Formula; Symmetry; Case; Method; Remark; Result; experimental value
In2SbBi; P4mm; +1.5% [100] uniaxial strain; PBE+D3(BJ); -; "unit cell dimension c 4.774 Å; theoretical density 8.170 g/cc; mean distance to the closest neighbouring atom 3.054 Å; shortest Sb nearest-neighbour distance 3.037 Å; longest Sb bond length in the first coordination shell 3.049 Å; mean transverse strain ε_trans -0.550 %"; -
beta-silicon nitride; P63/m; +4.5% [11-20] uniaxial strain; DFT (PBE); -; "unit cell dimension c 2.913 Å; theoretical density 3.069 g/cc; mean distance to the closest neighbouring atom 1.750 Å; shortest Si nearest-neighbour distance 1.742 Å; longest Si bond length in the first coordination shell 1.777 Å; mean transverse strain ε_trans -1.153 %"; "unstrained Si3N4 (β (hP14), P63/m): a = 7.608, c = 2.911 Å; unstrained Si3N4 (β, P63/m): density 3.192 g/cm³ (observed density)"
Y2Sc2InN5; R3m; -3% biaxial strain parallel to (11-20); DFT (PBE); -; "unit cell dimension c 39.26 Å; theoretical density 5.987 g/cc; mean distance to the closest neighbouring atom 2.271 Å; shortest Sc nearest-neighbour distance 2.217 Å; longest Sc bond length in the first coordination shell 2.335 Å; strain along the (11-20) plane normal 1.840 %"; -
MgCdTi2O6; R3; +1.2% [1-100] uniaxial strain; DFT (PBE); -; "unit cell dimension c 14.41 Å; theoretical density 4.797 g/cc; mean distance to the closest neighbouring atom 1.941 Å; shortest Cd nearest-neighbour distance 2.223 Å; longest Cd bond length in the first coordination shell 2.464 Å; mean transverse strain ε_trans -0.382 %"; -
Nb2Cr2CN; P4mm; +1.5% uniaxial strain along [100]; DFT (PBEsol); -; "unit cell dimension c 7.193 Å; theoretical density 7.830 g/cc; mean distance to the closest neighbouring atom 2.040 Å; shortest N nearest-neighbour distance 1.967 Å; longest N bond length in the first coordination shell 2.243 Å; mean transverse strain ε_trans -0.408 %"; -
wurtzite indium antimonide; -; -1.5% [1-100] uniaxial strain; r2SCAN meta-GGA; -; "unit cell dimension c 7.631 Å; theoretical density 5.611 g/cc; mean distance to the closest neighbouring atom 2.823 Å; shortest In nearest-neighbour distance 2.823 Å; longest In bond length in the first coordination shell 2.845 Å; mean transverse strain ε_trans 0.432 %"; "InSb (P63mc): a = 4.571, c = 7.522 Å (nanostructure, X-ray diffraction); unstrained InSb (cubic -43m, F-43m): density 5770 kg/m³"
CuPt-ordered Ga2PAs; -; +1% [11-20] uniaxial strain; DFT (PBE); -; "unit cell dimension c 19.46 Å; theoretical density 4.552 g/cc; mean distance to the closest neighbouring atom 2.411 Å; shortest As nearest-neighbour distance 2.455 Å; longest As bond length in the first coordination shell 2.485 Å; mean transverse strain ε_trans -0.214 %"; -
GaAl4P2Sb3; R3m; -1.5% biaxial strain parallel to (10-10); DFT (PBEsol); -; "unit cell dimension c 50.25 Å; theoretical density 4.032 g/cc; mean distance to the closest neighbouring atom 2.478 Å; shortest P nearest-neighbour distance 2.355 Å; longest P bond length in the first coordination shell 2.491 Å; strain along the (10-10) plane normal 1.060 %"; -
Cu2Sc3GaO8; R-3m; +1.5% biaxial strain parallel to (11-20); DFT (PBE); -; "unit cell dimension c 15.00 Å; theoretical density 4.549 g/cc; mean distance to the closest neighbouring atom 2.046 Å; shortest Cu nearest-neighbour distance 2.009 Å; longest Cu bond length in the first coordination shell 2.112 Å; strain along the (11-20) plane normal -1.529 %"; -
PdInSn2; P-3m1; +2.4% biaxial strain in the (10-10) plane; DFT (PBEsol); -; "unit cell dimension c 5.552 Å; theoretical density 7.939 g/cc; mean distance to the closest neighbouring atom 2.763 Å; shortest Pd nearest-neighbour distance 2.759 Å; longest Pd bond length in the first coordination shell 2.793 Å; strain along the (10-10) plane normal -2.689 %"; -
wurtzite InN; P63mc; -1.5% biaxial strain in the (10-10) plane; r2SCAN meta-GGA; -; "unit cell dimension c 5.641 Å; theoretical density 6.955 g/cc; mean distance to the closest neighbouring atom 2.152 Å; shortest In nearest-neighbour distance 2.152 Å; longest In bond length in the first coordination shell 2.160 Å; strain along the (10-10) plane normal 1.372 %"; "unstrained InN (P63mc): density 6.81 g/cm³ (298 K); unstrained InN (wurtzite, P63mc): a = 3.545, c = 5.703 Å (298 K)"
MnFe; P4/mmm; -3% biaxial strain parallel to (100); DFT (PBEsol); doubtful; "unit cell dimension c 3.326 Å; theoretical density 9.510 g/cc; mean distance to the closest neighbouring atom 2.352 Å; shortest Mn nearest-neighbour distance 2.352 Å; longest Mn bond length in the first coordination shell 2.473 Å; strain along the (100) plane normal 1.976 %"; -